{"formula": "ReSTe", "sg": "F-43m", "xc": "PET-OMat-S (machine-learned potential)", "mean atomic volume [Å³/atom]": 21.8, "expt.": "volume = 21.19 Å³/atom (diffraction)"}